When TiNbO4 (Cmmm, No. 65) (uniaxial [100] strain of -2.25%) is calculated with PET-MAD-S 1.6 (machine-learned potential), the volume per atom is 11 Å^3/atom.
We ran PET-OMat-S (machine-learned potential) on Co2NI (P3m1) and found that its volume per atom is 15 Å^3/atom.
When SiSe2 (P6222) is calculated with PET-OMAD-S+D3(BJ) (machine-learned potential), the volume per atom is 30 Å^3/atom. When SiSe2 (Ibam) is measured, the volume is 28.28 Å³/atom (diffraction).
We ran PET-OMat-S (machine-learned potential) on Y2Co8GaAl (Cmmm, No. 65) and found that its volume per atom is 14 Å^3/atom.
When Hg4Cr2As3I3 (Pm) (-1.5% biaxial strain in the (100) plane) is calculated with PET-OMat-S (machine-learned potential), the volume per atom is 33 Å^3/atom.
When NiAs-type SnCu (P63/mmc) (at 3 GPa) is calculated with GGA-PBEsol, the volume per atom is 18 Å^3/atom. Experimentally, SnCu (P63/mmc) at ambient pressure has a volume of 19.33 Å³/atom (diffraction).
We ran PET-OMat-S+D3(BJ) (machine-learned potential) on LuBi2O4Cl (P4/mmm, No. 123) and found that its volume per atom is 16 Å^3/atom. Measurements on it find a volume of 16.18 Å³/atom (diffraction).
We ran GGA-PBE on CaGa4O7 (C2/c, No. 15) (uniaxial [001] strain of -3%) and found that its volume per atom is 14 Å^3/atom. Measurements on unstrained CaGa4O7 (C2/c) find a volume of 13.36 Å³/atom (diffraction).
When AgLiH2O2 (Pm, No. 6) (at p = 12 GPa) is calculated with RPBE, the volume per atom is 9 Å^3/atom.
When Sn6S3Se2Te (P2/m, No. 10) is calculated with GGA-PBEsol, the volume per atom is 26 Å^3/atom.
We ran PET-OMAD-S (machine-learned potential) on ScAlN2 (P3m1) (-3.6% uniaxial strain along [11-20]) and found that its volume per atom is 12 Å^3/atom.
When SnGe (P-3m1, No. 164) is calculated with GGA-PBEsol, the volume per atom is 29 Å^3/atom.
When MgCdSe2 (I-42d, No. 122) is calculated with LDA, the volume per atom is 26 Å^3/atom.
When NiPtAsI (P3m1) (at 6 GPa) is calculated with GGA-PBE, the volume per atom is 19 Å^3/atom.
We ran GGA-PBE on Hf3Al3C5 (P63/mmc) and found that its volume per atom is 12 Å^3/atom.
We ran GGA-PBE on Na2BiSbO6 (R3, No. 146) and found that its volume per atom is 13 Å^3/atom.
When GaSn (P63/mmc, No. 194) is calculated with GGA-PBE, the volume per atom is 25 Å^3/atom.
We ran GGA-PBEsol on VTi3Si3Ge (Pm, No. 6) and found that its volume per atom is 14 Å^3/atom.
We ran LDA on Mg2Zn3O5 (R3m) (at 3 GPa) and found that its volume per atom is 11 Å^3/atom.
We ran GGA-PBE on Cs3NbAl2C3 (P-62m, No. 189) and found that its volume per atom is 23 Å^3/atom.
We ran GGA-PBEsol on BaTaO3 (Pm-3m, No. 221) (-3% biaxial strain parallel to (001)) and found that its volume per atom is 13 Å^3/atom.
When Pt2SiGe (Pmc21, No. 26) (+1% biaxial strain parallel to (001)) is calculated with GGA-PBE, the volume per atom is 16 Å^3/atom.
When HgZnSTe (R3m, No. 160) (at p = 2 GPa) is calculated with GGA-PBE, the volume per atom is 27 Å^3/atom.
When KTlBr2 (P-3m1) is calculated with LDA, the volume per atom is 33 Å^3/atom.